Simulation summary

- monoclinic Cd₂HgS₂Te (Cm, No. 8), at 1 GPa: LDA atomic volume 26.1 Å³ per atom
- Sr3MgFe2O9 (P-3m1), -3% biaxial strain in the (0001) plane: r2SCAN hole effective mass (harmonic mean over directions) 1.219 m_e, largest local spin magnetic moment μ_spin 2.426 Bohr magnetons, ΔE vs. the undeformed cell 23.34 meV atom⁻¹, average in-plane stress (tensile positive) -11.28 GPa
- orthorhombic Ca₂MgSbBi (Cmc2₁, No. 36): r2SCAN lowest zone-center optical phonon frequency (negative if imaginary) 49.01 1/cm
- tetragonal Rb₂NbSeCl₅ (I4mm, No. 107): HSE06 atomic volume 30.6 Å³ per atom
- trigonal ScTiPbN (P3̄m1, No. 164), on the lattice of ScTiSnN: HSE06 calculated electronic band gap 0.00 eV
- rhombohedral Ti₂Co₃Ir (R3̄m, No. 166), +1.12% shear strain between [11-20] and [0001]: r2SCAN density of states within about 0.2 eV of the Fermi energy 1.324 states/eV per atom, ΔE vs. the undeformed cell 0.592 meV atom⁻¹, shearing stress (τ) 1.304 GPa
- rhombohedral RbLaS₂ (R3̄m, No. 166), on the lattice of RbLaSe2: M11 calculated electronic band gap 8.02 eV [experimental value: RbLaS2 (R-3m): band gap = 3.84 eV (doped, band edge in photoluminescence excitation)]
- trigonal Ga₂AlNSb₂ (P3m1, No. 156): PBEsol density of states within about 0.4 eV of the Fermi energy 0.257 states/eV per atom
- monoclinic Cd₂ZnWO₆ (P2₁/c, No. 14), +3% shear strain between [001] and [010]: HSE06 calculated electronic band gap 3.96 eV
- monoclinic Ca₂Ag₂GaSn₃ (Cm, No. 8), at 0.5 GPa: PBEsol density of states within about 0.2 eV of the Fermi energy 0.379 states/eV per atom
- orthorhombic Cu₂CdSiSe₂Te₂ (Fmm2, No. 42), -1.5% biaxial strain in the (100) plane: r2SCAN ΔE vs. the undeformed cell 3.806 meV atom⁻¹, average in-plane stress (tensile positive) -1.573 GPa
- Cd2GeS4 (I-42m): PBEsol atomic volume 24.4 Å³ per atom
- Ti4MoCu3 (P4/mmm), -1.6% uniaxial strain along [100]: EAM (force field) atomic volume 15.2 Å³ per atom
- orthorhombic RuCoPtPd (Pmmm, No. 47): r2SCAN-L (remark: doubtful: it includes the strain energy of another functional's geometry) formation energy from the elements 0.17 eV/atom
- BaNiO3-type BaTiSe₃, -2% uniaxial strain along [0001]: PET-OMAD-S (machine-learned potential) atomic volume 24.5 Å³ per atom
- tetragonal CaFeCoSiGe (P4mm, No. 99): MACE-MPA-0 (machine-learned potential) second-order elastic constant C44 60.39 GPa, VRH Poisson's ratio 0.269, v_L (polycrystal) 5.632 km/s, transverse wave speed c_T in a polycrystalline solid 3.164 km/s, θ_D from elastic constants 417.6 K